Experimentally, SnIr (P63/mmc) has a volume of 19.05 Å³/atom (diffraction). With revPBE, we obtain for NiAs-type SnIr a volume of 20.1 Å³ per atom.

With WC, we obtain for monoclinic ordered Rb₀.₄K₀.₆Cl (C2/m) (ε_biax = +2.4% in the (010) plane, all other strains zero) a harmonic mean of the directional hole effective masses of 1.380 m₀, a strain energy of 5.125 meV atom⁻¹ and a mean in-plane stress (negative in compression) of 1.184 GPa.

Calculations on monoclinic ordered Ge₀.₅Si₂.₅N₄ (Pm) (ε_biax = -1% in the (010) plane) with r²SCAN yield a volume of 10.5 Å³ per atom.

As measured, GeTe (R3m) has a shear modulus of 20 GPa (resonant ultrasound spectroscopy at room temperature), a Young's modulus of 50.9 GPa (resonant ultrasound spectroscopy at room temperature), a Poisson's ratio of 0.27 (resonant ultrasound spectroscopy at room temperature), a longitudinal speed of sound of 3437 m/s and a transverse speed of sound of 1.8 km/s (polycrystal, resonant ultrasound spectroscopy). With optB88-vdW, we obtain for hexagonal GeTe (P6₃/mmc) a Hill shear modulus of 28.89 GPa, an aggregate Young's modulus Y (VRH) of 72.03 GPa, an energy per atom referenced to the R3m structure of 70.78 meV atom⁻¹, a Poisson's ratio (Voigt–Reuss–Hill average) of 0.247, a longitudinal wave velocity of the polycrystalline aggregate of 3.817 km s⁻¹ and a polycrystalline shear wave velocity of 2.213 km s⁻¹.